DFT results

Pr3AlN in Pm-3m, (110) surface
functional: DFT-r2SCAN
remark: perhaps lowered by a distortion
surface energy per unit area: 1.10 J m-2

coesite (SiO2) in C2/c, interstitial Li
functional: the study of a defect (r2SCAN, against HSE06's band edges, with one trapped carrier's self-interaction removed)
defect formation energy at mid-gap under the most favorable growth conditions: 0.26 eV
interstitial incorporation energy of lithium from its elemental phase, with the Fermi level at the centre of the band gap: -1.23 eV

Hf4TaN4 in #87, Cr as a dilute alloying solute
functional: DFT-r2SCAN
ΔH_sol(Cr): 1.06 eV
solution energy of Cr at the solubility limit: 1.06 eV
volume change per Cr solute atom: -2.7 Å^3

FePd6Au in #225
functional: DFT-r2SCAN
shear modulus: 56 GPa
modulus of elasticity: 153 GPa

Cu24FeSn4W3S32 in #121
functional: DFT-HSE06
theoretical band gap Eg: 0.00 eV

FeCo4Al in P3m1
functional: DFT-r2SCAN
formation energy: -0.23 eV per atom

KAsO3 in #2
functional: DFT-r2SCAN
mean atomic volume: 17.6 Å3/atom
observed: KAsO3 (P21/c): volume 17.39 Å³/atom (300 K, diffraction)

Sb3TeSe6 in #11, (10-3) facet
functional: r2SCAN+rVV10
remark: perhaps lowered by a distortion
surface energy per unit area: 0.21 J m-2

Cs2WF7 in #62
functional: r2SCAN+U
remark: the magnetic order is undecided
maximum local magnetic moment: 0.48 μB
net magnetization: 0.06 T
energy gain of the FM state over the most stable alternative spin configuration: 0.0 meV per magnetic atom

CdSnF6 in #148
functional: r2SCAN+rVV10
ρ: 5.05 g/cm³
energy of cohesion: 3.94 eV per atom

MgSbF5 in #14
functional: a hybrid's calculation of manganese's light (HSE06 ΔSCF on r2SCAN+U's structure, scaled to measurement)
Mn²⁺ emission energy: 2.168 eV

AgMnPO4 in #2
functional: r2SCAN+U
formation energy: -2.01 eV per atom

La2SbI2 in #166
functional: r2SCAN+rVV10
energy cost of exfoliation per unit area (ΔE_exf): 12.78 meV Å⁻²

Ba3Bi2MgO9 in #164
functional: DFT-HSE06
theoretical band gap Eg: 0.78 eV

Li3SbO4 in #13
functional: DFT-HSE06
theoretical band gap Eg: 5.15 eV

Pd4ZnAl3 in #166
functional: DFT-r2SCAN
mean atomic volume: 14.1 Å3/atom

Ba2Ti11O24 in #2, (001) facet
functional: DFT-r2SCAN
surface energy per unit area: 0.73 J m-2

trirutile-type NiTa2O6
functional: DFT-r2SCAN
elongation of the equilibrium morphology: 1.3
Wulff shape flatness: 1
surface area fraction of the dominant form on the equilibrium crystal shape: 42 %
surface energy weighted by Wulff facet area fractions: 1.30 J m-2
E_f of a 5 nm nanoparticle: -2.577 eV per atom
sphericity of the Wulff shape: 0.93

AgZn2AlO4 in I-42m
functional: the study of doping limits (r2SCAN, against HSE06's band edges)
n-type pinning energy below the CBM: 0.23 eV
p-type pinning level E_pin − E_VBM: 0.91 eV

Ba7Cu24CoO32 in #42
functional: r2SCAN+U
mean atomic volume: 14.6 Å3/atom

Ti3Al in #194, (20-21) facet
functional: DFT-r2SCAN
E_vac − EF: 4.10 eV

Sr3Ga2N4 in #52
functional: DFT-r2SCAN
ρ: 5.24 g/cm³
energy relative to the most stable decomposition products: -9 meV/atom
energy of cohesion: 4.15 eV per atom
observed: density 5.204 g/cm³ (orthorhombic, X-ray density)

BiCu4Rh3(SO4)8 in C2/m
functional: DFT-HSE06
mean atomic volume: 13.9 Å3/atom

NaAsS2 in #14
functional: r2SCANh
theoretical band gap Eg: 2.05 eV
observed: band gap 2.23 eV